Compound, Symmetry, experiment, Method, Remark, Result
rhombohedral Ga1 Hg1 Te2, R-3m, -, GGA-PBEsol, -, "average Fermi velocity 10.37 10⁵ m/s; isotropically averaged Drude plasma energy 5.484 eV; ω_p (basal plane) 5.478 eV; ħω_p,c 5.497 eV; orientation-averaged ρλ product 19.87 10⁻¹⁶ Ω m²; ρλ perpendicular to the c-axis 19.79 10⁻¹⁶ Ω m²"
Ru2FePb, Fm-3m, -, AM05, -, average Fermi velocity 3.555 10⁵ m/s; polycrystalline shear modulus in the Voigt-Reuss-Hill approximation 78.11 GPa; Young's modulus (Voigt–Reuss–Hill average) 208.3 GPa; single-crystal elastic constant C11 288.8 GPa; single-crystal elastic constant C12 168.0 GPa; single-crystal elastic constant C44 92.80 GPa
hcp Gd, P6₃/mmc, "ordered moment = 6.44 μB (single crystal, for Gd, local 4f moment by spin density integration, below saturation at unstated measurement temperature, excludes conduction electron polarization, polarized neutron diffraction)", GGA-PBEsol, -, average Fermi velocity 2.232 10⁵ m/s; largest local spin magnetic moment μ_spin 7.010 μ_B
rock-salt CrN, Fm-3m, "ordered moment = 2.4 μB (for Cr, in the orthorhombic phase below the Néel point, by neutron diffraction)", r²SCAN, not the ground state, average Fermi velocity 2.594 10⁵ m/s; spin polarization P close to the Fermi level 74.58 %; largest local spin magnetic moment μ_spin 2.861 μ_B